DFT results

1. double perovskite Ba$_{2}$CaMoO$_{6}$: G0W0 with the Bethe-Salpeter equation (from r2SCAN) calculated optical gap E$_{opt}$ from G_0W_0 plus the Bethe-Salpeter equation 2.96 eV, G0W0-BSE energy of the first direct exciton 3.01 eV, calculated exciton binding energy E$_{b}$ accounted for in the optical band gap 0.87 eV
2. CaCo2NiB2 (space group Cmmm), no spin: DFT-r2SCAN volumetric mass density 6.18 g/cm³, cohesive energy of the solid 5.02 eV per atom, density of states at the Fermi level 0.59 per eV per atom
3. Sr$_{2}$CoFeO$_{6}$ (space group I4/mmm, No. 139): r2SCAN+U volumetric mass density 5.62 g/cm³, density of states at the Fermi level 0.116 per eV per atom
4. Li$_{2}$CrH$_{7}$ (space group Imm2, No. 44): DFT-r2SCAN V/N 6.8 A^3/atom
5. Rb$_{2}$CuCl$_{4}$ (space group Cmce, No. 64): DFT-PBE V/N 30.2 A^3/atom [experimental value: volume 28.70 Å³/atom (diffraction)]
6. ZnAl$_{2}$Se$_{4}$ (space group Fd$\bar{3}$m, No. 227): DFT-r2SCAN formation energy from the elements -0.95 eV per atom
7. Ni$_{2}$Si (space group P$\bar{6}$2m, No. 189): DFT-PBE formation energy from the elements -0.55 eV per atom [experimental value: Ni2Si (anti-PbCl2 type, low-temperature form, Pnma): formation enthalpy -132 kJ/mol (298 K)]
8. Zr$_{2}$Co (space group I4/mcm, No. 140), treated as non-magnetic: DFT-r2SCAN G-modulus 22 GPa, Young's modulus of elasticity 62 GPa
9. Th$_{2}$Ni$_{2}$In (space group Cmmm, No. 65): DFT-r2SCAN volumetric mass density 10.48 g/cm³, ΔE vs. competing phases 13 meV/atom, cohesive energy of the solid 5.23 eV per atom, density of states at the Fermi level 0.75 per eV per atom
10. In$_{2}$TeCl$_{6}$ (space group Fm$\bar{3}$m, No. 225): r2SCAN+rVV10 formation energy from the elements -0.90 eV per atom
11. CsAgHgTe2 (space group Cmme): r2SCAN+rVV10 formation energy from the elements -0.52 eV per atom
12. CaCu2O3 (space group Pmmn): the learned potential PET-MAD, at its own relaxed structure and not DFT's volume from machine-learning force field relaxation without DFT refinement 11.82 A^3/atom, formation energy from geometry optimization with a machine learning interatomic potential alone -1.545 eV per atom, MLIP hull distance at the MLIP-optimized geometry 47 meV/atom